Computed values

compound, symmetry, case, functional, result, measured
CoPtTi2Zr2, C2/m, (100) plane strained biaxially by -2%, DFT (PBEsol), unit cell dimension a 8.729 Å; lattice parameter b 5.195 Å; lattice constant c 5.168 Å; mass per unit volume 9.091 g cm⁻³; mean nearest-neighbor separation 2.683 Å; shortest Co–neighbor distance in the first coordination shell 2.540 Å, -
FeGe2Na2O6, Fdd2, -, PBE+U, unit cell dimension a 7.587 Å; lattice parameter b 22.02 Å; lattice constant c 7.750 Å, -
wurtzite AlP, P63mc, -, DFT (PBEsol), unit cell dimension a 3.862 Å; lattice constant c 6.340 Å; mass per unit volume 2.351 g cm⁻³; mean nearest-neighbor separation 2.367 Å; shortest P–neighbor distance in the first coordination shell 2.367 Å; longest P–neighbour distance in the first coordination sphere 2.376 Å, "AlP (cubic, F-43m): density 2.4 g/cm³ (300 K)"
Cd3STe2, I-4m2, -, DFT (PBE), unit cell dimension a 4.520 Å; lattice constant c 18.96 Å; mass per unit volume 5.355 g cm⁻³; mean nearest-neighbor separation 2.727 Å; shortest S–neighbor distance in the first coordination shell 2.625 Å; longest S–neighbour distance in the first coordination sphere 2.625 Å, -
YInN2, P4/mmm, at 3 GPa, DFT (PBE), unit cell dimension a 3.390 Å; lattice constant c 4.795 Å; mass per unit volume 6.984 g cm⁻³; mean nearest-neighbor separation 2.397 Å, -
W2Mo2Se7Te, Pm, -1% biaxial strain in the (001) plane, PBE+D3(BJ), unit cell dimension a 5.664 Å; lattice parameter b 3.274 Å; lattice constant c 12.97 Å; mass per unit volume 8.557 g cm⁻³; mean nearest-neighbor separation 2.542 Å; shortest Mo–neighbor distance in the first coordination shell 2.522 Å, -
CoNiGeSi, Pmc21, -1.5% uniaxial strain along [100], DFT (PBEsol), unit cell dimension a 3.178 Å; lattice parameter b 5.841 Å; lattice constant c 5.256 Å; mass per unit volume 7.432 g cm⁻³; mean nearest-neighbor separation 2.282 Å; shortest Co–neighbor distance in the first coordination shell 2.292 Å, -
EuGeN2, P3m1, -, DFT (PBEsol), unit cell dimension a 3.473 Å; lattice constant c 5.881 Å; mass per unit volume 6.828 g cm⁻³; mean nearest-neighbor separation 1.988 Å; shortest Eu–neighbor distance in the first coordination shell 2.255 Å; longest Eu–neighbour distance in the first coordination sphere 2.489 Å, -
GaBAs2, P-4m2, -, DFT (r2SCAN), unit cell dimension a 3.661 Å; lattice constant c 5.364 Å; mass per unit volume 5.322 g cm⁻³; mean nearest-neighbor separation 2.217 Å, -
rhombohedral Sb, R-3m, -, DFT (PBEsol), unit cell dimension a 4.324 Å; lattice constant c 11.04 Å; mass per unit volume 6.785 g cm⁻³; mean nearest-neighbor separation 2.933 Å; shortest Sb–neighbor distance in the first coordination shell 2.933 Å; longest Sb–neighbour distance in the first coordination sphere 2.933 Å, "a = 4.307, c = 11.273 Å (rhombohedral, hexagonal axes), density 6697 kg/m³ (α, 298 K)"
Al2Be2NiZn, Pm, at 4 GPa, DFT (PBE), unit cell dimension a 5.507 Å; lattice parameter b 4.805 Å; lattice constant c 6.333 Å; mass per unit volume 4.254 g cm⁻³; mean nearest-neighbor separation 2.258 Å; shortest Ni–neighbor distance in the first coordination shell 2.243 Å, -
Li2CdSnS4, Pmn21, -1.5% biaxial strain in the (010) plane, DFT (r2SCAN), unit cell dimension a 7.886 Å; lattice parameter b 7.083 Å; lattice constant c 6.433 Å; mass per unit volume 3.450 g cm⁻³; mean nearest-neighbor separation 2.412 Å; shortest Li–neighbor distance in the first coordination shell 2.391 Å, "Li2CdSnS4 (Pmn21): a = 7.955, b = 6.968, c = 6.489 Å (single crystal, 295 K, single-crystal X-ray diffraction, on the paper's own axes)"
AgMg2Pd, P4/mmm, (110) plane strained biaxially by +1.2%, DFT (PBE), unit cell dimension a 3.237 Å; lattice constant c 6.722 Å; mass per unit volume 6.199 g cm⁻³; mean nearest-neighbor separation 2.787 Å; shortest Mg–neighbor distance in the first coordination shell 2.753 Å; longest Mg–neighbour distance in the first coordination sphere 3.590 Å, -
NbW2, Fmmm, (001) plane strained biaxially by +1.6%, DFT (PBE), unit cell dimension a 3.260 Å; lattice parameter b 4.624 Å; lattice constant c 13.49 Å; mass per unit volume 15.04 g cm⁻³; mean nearest-neighbor separation 2.748 Å; shortest Nb–neighbor distance in the first coordination shell 2.807 Å, -
O8Si3Sn, P3, (0001) plane strained biaxially by +1.5%, DFT (PBEsol), unit cell dimension a 5.278 Å; lattice constant c 8.986 Å; mass per unit volume 2.535 g cm⁻³; mean nearest-neighbor separation 1.643 Å; shortest O–neighbor distance in the first coordination shell 1.609 Å; longest O–neighbour distance in the first coordination sphere 1.632 Å, -
TaRuS4, P21/c, at 5 GPa, DFT (r2SCAN), unit cell dimension a 5.883 Å; lattice parameter b 5.744 Å; lattice constant c 5.796 Å; mass per unit volume 6.957 g cm⁻³; mean nearest-neighbor separation 2.358 Å; shortest Ta–neighbor distance in the first coordination shell 2.413 Å, -
B4CoFe7, Amm2, at 2.5 GPa, DFT (PBE), unit cell dimension a 4.205 Å; lattice parameter b 7.094 Å; lattice constant c 7.125 Å; mass per unit volume 7.705 g cm⁻³; mean nearest-neighbor separation 2.125 Å; average nearest-neighbor distance at the 15-coordinate Co site 2.475 Å, -
Cd3Hg3SeTe5, Cm, -1% strain applied along the [100] axis, DFT (PBEsol), unit cell dimension a 23.38 Å; lattice parameter b 4.593 Å; lattice constant c 7.871 Å; mass per unit volume 6.869 g cm⁻³; mean nearest-neighbor separation 2.757 Å; shortest Cd–neighbor distance in the first coordination shell 2.789 Å, -
AgCu5Sn2, Amm2, -, DFT (PBE), unit cell dimension a 4.375 Å; lattice parameter b 5.760 Å; lattice constant c 9.851 Å; mass per unit volume 8.870 g cm⁻³; mean nearest-neighbor separation 2.681 Å, -
GaAlP2, P-4m2, +0.75% uniaxial strain along [001], DFT (PBEsol), unit cell dimension a 3.849 Å; lattice constant c 5.492 Å; mass per unit volume 3.238 g cm⁻³; mean nearest-neighbor separation 2.363 Å; shortest Al–neighbor distance in the first coordination shell 2.366 Å; longest Al–neighbour distance in the first coordination sphere 2.366 Å, -
MgO2Sn, Imma, "chemically ordered, Imma", DFT (r2SCAN), unit cell dimension a 5.468 Å; lattice parameter b 5.527 Å; lattice constant c 8.986 Å; mass per unit volume 4.281 g cm⁻³; mean nearest-neighbor separation 2.043 Å, -
As2Ga5P3, R3m, (0001) plane strained biaxially by +2.4%, DFT (PBE), unit cell dimension a 4.055 Å; lattice constant c 48.06 Å; mass per unit volume 4.305 g cm⁻³; mean nearest-neighbor separation 2.421 Å; shortest P–neighbor distance in the first coordination shell 2.387 Å; longest P–neighbour distance in the first coordination sphere 2.455 Å, -
Nb2SSe3, P-6m2, (0001) plane strained biaxially by +1.5%, PBE+D3(BJ), unit cell dimension a 3.449 Å; lattice constant c 24.61 Å; mass per unit volume 5.960 g cm⁻³; mean nearest-neighbor separation 2.563 Å; shortest Se–neighbor distance in the first coordination shell 2.600 Å; longest Se–neighbour distance in the first coordination sphere 2.619 Å, -
MoNW, R3m, -, DFT (PBEsol), unit cell dimension a 2.875 Å; lattice constant c 14.91 Å; mass per unit volume 13.71 g cm⁻³; mean nearest-neighbor separation 2.141 Å; shortest Mo–neighbor distance in the first coordination shell 2.141 Å; longest Mo–neighbour distance in the first coordination sphere 2.141 Å, -
Hg2SeTe, R-3m, -, DFT (PBE), unit cell dimension a 4.218 Å; lattice constant c 20.82 Å; mass per unit volume 9.439 g cm⁻³; mean nearest-neighbor separation 2.962 Å; shortest Se–neighbor distance in the first coordination shell 2.934 Å; longest Se–neighbour distance in the first coordination sphere 2.934 Å, -
AlCuF4, Cmmm, -, PBE+D3(BJ), unit cell dimension a 6.831 Å; lattice parameter b 7.450 Å; lattice constant c 2.860 Å; mass per unit volume 3.799 g cm⁻³; mean nearest-neighbor separation 1.876 Å; shortest Cu–neighbor distance in the first coordination shell 2.171 Å, -
μ-Co6Nb7, -, -1% strain applied along the [0001] axis, DFT (PBEsol), unit cell dimension a 4.927 Å; lattice constant c 25.48 Å; mass per unit volume 9.333 g cm⁻³; mean nearest-neighbor separation 2.505 Å; shortest Nb–neighbor distance in the first coordination shell 2.474 Å; longest Nb–neighbour distance in the first coordination sphere 3.122 Å, -
GeO2, I-4m2, -, DFT (PBE), unit cell dimension a 9.127 Å; lattice constant c 5.118 Å; mass per unit volume 3.260 g cm⁻³; mean nearest-neighbor separation 1.780 Å; shortest O–neighbor distance in the first coordination shell 1.777 Å; longest O–neighbour distance in the first coordination sphere 1.786 Å, GeO2 (phase not stated): density 4.228 g/cm³ (298 K)
HfN6Ta3Ti2, Pmm2, -1.5% strain applied along the [001] axis, DFT (PBE), unit cell dimension a 3.127 Å; lattice parameter b 4.388 Å; lattice constant c 9.209 Å; mass per unit volume 11.84 g cm⁻³; mean nearest-neighbor separation 2.172 Å; shortest Ti–neighbor distance in the first coordination shell 2.140 Å, -
PdSe2, Pa-3, (111) plane strained biaxially by +0.8%, DFT (PBE), unit cell dimension a 6.283 Å; mass per unit volume 7.081 g cm⁻³; mean nearest-neighbor separation 2.500 Å; shortest Pd–neighbor distance in the first coordination shell 2.621 Å; longest Pd–neighbour distance in the first coordination sphere 2.644 Å; strain component in the direction normal to (111) -0.911 %, "unstrained PdSe2 (distorted pyrite-type orthorhombic, Pbca): density 6.77 g/cm³"
B2Co5Ti3, P4/mbm, -, DFT (PBE), unit cell dimension a 8.441 Å; lattice constant c 3.046 Å, "a = 8.489, c = 3.038 Å (XRD)"
GaInO7Zn4, P6_3/mmc, (0001) plane strained biaxially by +1.2%, DFT (PBE), unit cell dimension a 3.365 Å; lattice constant c 32.96 Å; mass per unit volume 5.736 g cm⁻³; mean nearest-neighbor separation 1.998 Å; shortest O–neighbor distance in the first coordination shell 1.943 Å; longest O–neighbour distance in the first coordination sphere 2.223 Å, "unstrained GaInO7Zn4 (P63/mmc): a = 3.285, c = 32.906 Å (single crystal, single-crystal XRD)"